According to DFT-r2SCAN, rocksalt BeS has a density of 2.741 g/cc, an average distance from each atom to its closest neighbor of 2.317 Å, a lattice parameter a of 4.634 Å and a minimum Be–neighbor distance d$_{min}$ of 2.317 Å. As measured, BeS (cubic, F-43m) has a density of 2.36 g/cm³ (298 K).
According to DFT-PBEsol, A15 W ((110) in-plane biaxial strain of -2.4%) has a lowest zone-center optical phonon frequency (negative if imaginary) of 101.7 cm⁻¹.
At the DFT-r2SCAN level, LiTaIrAl intermetallic (F$\bar{4}$3m) ((001) in-plane biaxial strain of +4.5%) (remark: without LO-TO splitting) shows a highest phonon wavenumber at q = 0 (without LO–TO splitting) of 447 cm⁻¹.
According to DFT-r2SCAN, Hg3Zn2Te5 (I-4m2) (+2.4% uniaxial strain along [001]) has a lattice parameter a of 4.468 Å, a c of 32.81 Å, a density of 6.949 g/cc, an average distance from each atom to its closest neighbor of 2.741 Å, a minimum first-shell coordination distance d$_{min}$ of Te of 2.677 Å and a distance from tellurium to the furthest atom in its first coordination sphere of 2.841 Å.
At the PET-OMat-S (machine-learned potential) level, Ta$_{4}$Nb$_{2}$Mo intermetallic (Cmmm) shows an incompressibility of 199 GPa.
According to DFT-r2SCAN, ZrO2 (P42/nmc) (+4.5% shear strain between [100] and [001]) (remark: without LO-TO splitting) has a highest phonon wavenumber at q = 0 (without LO–TO splitting) of 649 cm⁻¹. As measured, unstrained ZrO2 (tetragonal, P42/nmc) has a highest zone-centre phonon of 648 cm⁻¹ (powder, Raman spectroscopy).
According to PET-OMAD-S (machine-learned potential), Mg3STe2 (Imm2) has an isotropic shear modulus μ (Hill approximation) of 13.51 GPa, an isotropic Young's modulus in the Voigt–Reuss–Hill (VRH) scheme of 36.39 GPa, a Poisson's ratio (Voigt–Reuss–Hill average) of 0.347, a polycrystalline longitudinal elastic wave velocity v$_{l}$ of 4.111 km s⁻¹, a speed of sound (shear waves, polycrystal) of 1.991 km s⁻¹ and a Debye characteristic temperature from elastic data of 216.2 K.
At the r2SCAN+D3(BJ) level, ordered Sc$_{0.5}$In$_{0.25}$Ga$_{0.25}$N (R3m) shows a lowest zone-center optical phonon frequency (negative if imaginary) of 108.4 cm⁻¹, a ⟨ε$_{∞}$⟩ of 8.533 and a static refractive index n(0) averaged over directions of 2.921.
At the PBEsol+DMFT level, half-Heusler TiPdSn shows a computed energy band gap of 0.4 eV.
According to DFT-r2SCAN, LiHg2BSe4 (I-4) has a formation enthalpy of -0.4 eV atom⁻¹.
At the mTASK level, MgAsSe2Br (C2/m) shows an electron band mass of 0.39 mₑ.
At the PBE0 level, ordered Sn$_{0.1}$Ge$_{0.3}$Si$_{0.6}$ (I$\bar{4}$m2) (-3% uniaxial deformation along [110]) shows a computed energy band gap of 1.2 eV.
According to TASK, SiTeS (I212121) has a computed energy band gap of 2.1 eV.
According to DFT-PBEsol, Au$_{2}$AgSn intermetallic (P4/mmm) has an incompressibility of 116 GPa.
At the PET-MAD-S 1.6 (machine-learned potential) level, KAgSbCl$_{6}$ (C2) shows an incompressibility of 16 GPa.
According to PET-MAD-S 1.6 (machine-learned potential), lead selenide (PbSe) (R3m) has a mean atomic volume of 34 Å³/atom. Measurements on PbSe (Fm-3m) find a volume of 28.45 Å³/atom (120 K, diffraction).
At the DFT-PBEsol level, Ga$_{2}$BAlN$_{3}$P (Pm) shows a speed of sound (shear waves, polycrystal) of 4.811 km s⁻¹ and a Debye characteristic temperature from elastic data of 706.4 K.
At the DFT-r2SCAN level, PoTeSe$_{4}$ (C2) shows an electron band mass of 0.14 mₑ.
According to DFT-r2SCAN, hafnium tantalum titanium nitride (HfTaTi$_{2}$N$_{4}$) (Cmmm) (using the HfZrTi$_{2}$N$_{4}$ cell parameters) has a DOS near E$_{F}$ (about ±0.2 eV) of 0.442 states/eV per atom.
According to DFT-HSE06, InAlBAs3 (Pmn2_1) has an electron band mass of 0.35 mₑ.
According to WC, TaTiVCu intermetallic (Ama2) (remark: doubtful: it includes the strain energy of another functional's geometry) has an energy relative to the composition-weighted average of Ti$_{2}$VCu and Ta$_{2}$VCu in their P42/mmc forms of -25.49 meV/atom.
At the HSE12s+SOC level, TiAuIn$_{2}$ intermetallic (P4/mmm) (-3.6% uniaxial deformation along [001]) shows a computed energy band gap of 0.0 eV.
According to r2SCAN+rVV10, Cd$_{2}$Hg$_{4}$Se$_{3}$S$_{3}$ (P1) has a computed energy band gap of 0.2 eV.
At the HSE06+D3 level, AlSBr (C2/m) shows a mean atomic volume of 28 Å³/atom.